First-principles data

* BaMn2Sb2 in I4/mmm: B3LYP Mn spin magnetic moment ms 4.33 Bohr magnetons; vs observed: ordered moment = 3.83 μB (tetragonal ThCr2Si2-type, single crystal, for Mn, 6 K, single-crystal neutron diffraction)
* Co2MnSn in Fm-3m: revPBE+D3 cell volume per atom 12.9 Å^3/atom; vs observed: volume = 13.57 Å³/atom (diffraction)
* β-brass (CuZn) in Pm-3m: PBE length of lattice vector a 2.964 Å; vs observed: a = 2.94 Å (β-brass, CsCl type, 298 K)
* palladium monohydride (PdH) in Fm-3m: BEEF-vdW elastic modulus C33 180 GPa, elastic modulus C44 60.4 GPa, elastic modulus C66 60.4 GPa